Simulation summary

At the r2SCAN meta-GGA level, NiAs-type BaO (space group P63/mmc) shows an electron density-of-states effective mass of 1.27 m_0, a density of states effective mass of holes mdh of 2.83 m_0, a smallest vertical gap to the next band up among states near the conduction band edge of 2.28 eV, a smallest principal value of the conduction-band effective mass tensor of 0.50 m_0, a m*e along the heaviest axis of 0.63 m_0 and an abs(Ec↑ − Ec↓) of 0.00 eV. When BaO (phase not stated) is measured, the electron mass is 0.86 m_e (500 to 700 K, polaron, Hall mobility).

At the r2SCAN+rVV10 level, the (101) face of (CO₂)(TeF₆) (space group Cmmm) shows a surface energy γ of 0.12 J/m2.

At the r2SCAN meta-GGA level, the (310) face of InSiO₂(AsO₄) (space group C2) (remark: may be polar) shows a surface energy γ of 1.20 J/m2.

At the r2SCAN meta-GGA level, lead monoxide (space group I4/mmm) shows a calculated band-gap energy of 2.33 eV. In experiments on PbO (tetragonal alpha-PbO, P4/nmm), the band gap is 1.9 eV (optical measurement).

According to r2SCAN meta-GGA, magnesium aluminum oxide (space group I4₁/amd) has a calculated band-gap energy of 6.11 eV.

At the r2SCAN meta-GGA level, Fe4Ni5Al10 (space group I4/m) shows a crystal density of 5.60 g cm⁻³, an E_compound − E_competing phases of 29 meV per atom, an atomisation energy per atom of 4.57 eV/atom and a N(EF) of 0.37 per eV per atom.

At the r2SCAN meta-GGA level, rutile germanium oxide shows an atomic volume of 9.3 Å^3/atom. In experiments on it, the volume is 9.22 Å³/atom (diffraction).

According to r2SCAN meta-GGA, CdGa₇Al₇PbAs₁₆ (space group C2) has a magnetic moment of 0.00 μB/atom.

According to r2SCAN+U, thallium(I) metavanadate (space group Pbcm) has an atomic volume of 16.7 Å^3/atom.

At the r2SCAN meta-GGA level, the (001) GaZr₄P₂Se₄ surface (space group P2/m) shows an electron work function of 4.37 eV.

At the r2SCAN+rVV10 level, the (112̄3) In₄AlAs₅ surface (space group R3m) (remark: may be polar) shows a surface energy γ of 0.85 J/m2.

According to HSE06 hybrid DFT, LiSrYMg₃N₄ (space group P3m1) has a calculated Eg^dir of 2.88 eV and a calculated band-gap energy (incl. SOC) of 2.60 eV.

At the HSE06 hybrid DFT level, GAG (space group Ia3̄d) shows a calculated Eg^dir of 5.99 eV and a calculated band-gap energy (incl. SOC) of 5.97 eV. In experiments on it, the optical gap is 5.87 eV (garnet, UV/vis absorption).

According to HSE06 hybrid DFT, Lu₅MgAl₅SiO₁₈ (space group P2₁) has a calculated band-gap energy of 7.57 eV.

At the r2SCAN+U level, nickel(II) tungstate (space group P4̄2₁m) shows a calculated band-gap energy of 2.89 eV. In the lab, NiWO4 (wolframite, P2/c) shows a band gap of 2.97 eV.

According to HSE06 hybrid DFT, Cu2CdO4 (space group I41/amd) has a calculated Eg^dir of 2.71 eV and a calculated band-gap energy (incl. SOC) of 2.41 eV.

At the r2SCAN meta-GGA level, Ta17Se3S4 (space group C2/m) shows an atomic volume of 18.1 Å^3/atom.

At the r2SCAN+rVV10 level, KCoGa₅ (space group Cmcm) shows an atomic volume of 21.2 Å^3/atom.

At the r2SCAN meta-GGA level, interstitial H in Ni6PtGe (space group Fm-3m) shows a change in total magnetization of the cell upon insertion of one H atom of -1.19 Bohr magnetons and a decrease in total magnetic moment on adding one H atom of 1.19 Bohr magnetons.

At the r2SCAN meta-GGA level, Cu₁₁Mg₂BeInSn₅Te₂₀ (space group I4̄) shows a calculated band-gap energy of 0.00 eV.

According to r2SCAN meta-GGA, Ni₂Fe₃Te₄ (space group C2/m) has a crystal density of 7.51 g cm⁻³, an E_compound − E_competing phases of 77 meV per atom, an atomisation energy per atom of 3.68 eV/atom and a N(EF) of 0.41 per eV per atom.

According to r2SCAN meta-GGA, BaSrGaTaO₆ (space group F4̄3m) has a crystal density of 7.47 g cm⁻³, an E_compound − E_competing phases of 8 meV per atom and an atomisation energy per atom of 6.19 eV/atom.

At the r2SCAN meta-GGA level, SrRu₂Ge₂ (space group I4/mmm) shows a modulus of rigidity of 58 GPa and an elastic modulus (E) of 140 GPa.

According to HSEsol, Na₂SrGeS₄ (space group Fmm2) has a calculated Eg^dir of 3.47 eV, a crystal density of 3.15 g cm⁻³ and an E_compound − E_competing phases of 29 meV per atom. In the lab, Na2SrGeS4 (R3c) shows a band gap of 3.8 eV (powder, optical absorption edge). In the lab, Na2SrGeS4 (trigonal, R3c) shows a density of 2.998 g/cm³ (calculated from lattice parameters).